{"formula": "hexagonal disodium peroxide", "sg": "P-62m, hexagonal", "experiment": "volume = 12.48 Å³/atom (diffraction)", "xc": "r²SCAN+D3", "cell volume per atom [Å^3/atom]": 11.9}
{"formula": "orthorhombic ScSI", "sg": "Pmmn, orthorhombic", "case": "lattice parameters and atomic positions from r2SCAN+rVV10", "xc": "HSE06 with spin-orbit coupling", "calculated band gap [eV]": 2.47}
{"formula": "orthorhombic elemental iodine", "experiment": "Debye temperature = 105 K (from measurements near half the Debye temperature)", "xc": "GGA-PBEsol", "longitudinal sound velocity [km s⁻¹]": 2.17, "shear-wave speed [km s⁻¹]": 1.31, "ΘD [K]": 104}
{"formula": "pyrite-type ruthenium diselenide", "experiment": "a = 5.93 Å (C2 (pyrite type), diffraction)", "xc": "optB88-vdW", "a [angstrom]": 6.023}
{"formula": "forsterite (Mg2SiO4)", "sg": "Pnma", "experiment": "band gap = 7.8 eV (forsterite)", "xc": "HSE06+D3", "calculated band gap [eV]": 6.91}
{"formula": "cubic Laves phase LaRu2", "xc": "PBE+D3", "net magnetization [Bohr magnetons per atom]": 0.00}
{"formula": "Cr5Ge3", "sg": "I4/mcm", "xc": "GGA-PBE", "spin moment of chromium [μB]": 1.59}
{"formula": "orthorhombic chromium diantimonide", "sg": "Pnnm, orthorhombic", "experiment": "Debye temperature = 281 K (orthorhombic marcasite, single crystal, calorimetric, heat capacity)", "xc": "B3LYP", "ΘD [K]": 272}